Simulation summary

Sc2HfInC in P4/mmm was studied in HISS+SOC, where its density of states within about 0.4 eV of the Fermi energy equals 0.322 states/eV per atom.

As measured, MnO (Fm-3m) has a volume of 10.99 Å³/atom (diffraction). manganese monoxide in P4₂/mmc was studied in OFR2 (remark: not the ground state), where its V/N equals 11.1 A^3/atom.

Within r2SCAN+D3(BJ), ordered BiSbSe₀.₅Te₂.₅ in C2/m is found to have a harmonic average of the effective mass of holes over crystal directions of 0.141 m_0, a highest zone-center phonon frequency of the computed cell of 165.8 cm⁻¹ and an enthalpy of mixing ΔH_mix from the C2/m end members Sb₄SeTe₅ and Bi₄SeTe₅ of 6.617 meV per atom.

Within SCAN0, LuSeF in P4/nmm is found to have a computed bandgap energy of 2.93 eV.

Within MACE-MPA-0 (machine-learned potential), Hg4MgSe4Te in Imm2 is found to have a G_VRH of 13.80 GPa, a Young's modulus (Voigt–Reuss–Hill average) of 36.97 GPa, a Voigt-Reuss-Hill Poisson ratio ν_VRH of 0.340, a polycrystalline P-wave velocity of 2.922 km/s, a transverse wave speed cT in a polycrystalline solid of 1.439 km/s and a Debye temperature ΘD from the average sound velocity of 152.1 K.

PdScAs in F-43m was studied in vdW-DF-cx, where its harmonic average of the effective mass of holes over crystal directions equals 0.193 m_0, its G_VRH equals 39.18 GPa, its Young's modulus (Voigt–Reuss–Hill average) equals 105.1 GPa, its C11 equals 141.7 GPa and its C12 equals 94.69 GPa.

Within r2SCAN, argutite (germanium oxide) (-0.75% biaxial strain in the (110) plane) is found to have a strain-induced change in total energy of 2.340 meV per atom and an average in-plane normal stress (+ tensile, − compressive) of -5.464 GPa.

Within PBEsol, ZnIrTiMg in F-43m is found to have a resistivity ρ at 300 K of 41.1 micro-ohm cm.

Within MACE-MPA-0 (machine-learned potential), CrTiLi₂S₄ in P2/m is found to have a bulk modulus K of 55 GPa.

In₂LiAsTe₂ in I-4m2 was studied in r2SCAN+D4 (remark: doubtful), where its static relative permittivity equals 10.9.

When SnKSb (P63mc) is measured, the band gap is 0.54 eV (powder, diffuse reflectance). SnKSb in R3m was studied in r2SCAN, where its computed bandgap energy equals 0.65 eV.

Sc5In in P-62m was studied in PBEsol, where its C33 equals 113.8 GPa, its C44 equals 37.49 GPa, its Drude plasma energy ħω_p averaged over directions equals 2.311 eV, its in-plane Drude plasma frequency equals 1.923 eV, its unscreened plasma frequency along c equals 2.937 eV and its bulk resistivity × MFP, directional mean equals 17.36 10⁻¹⁶ Ω m².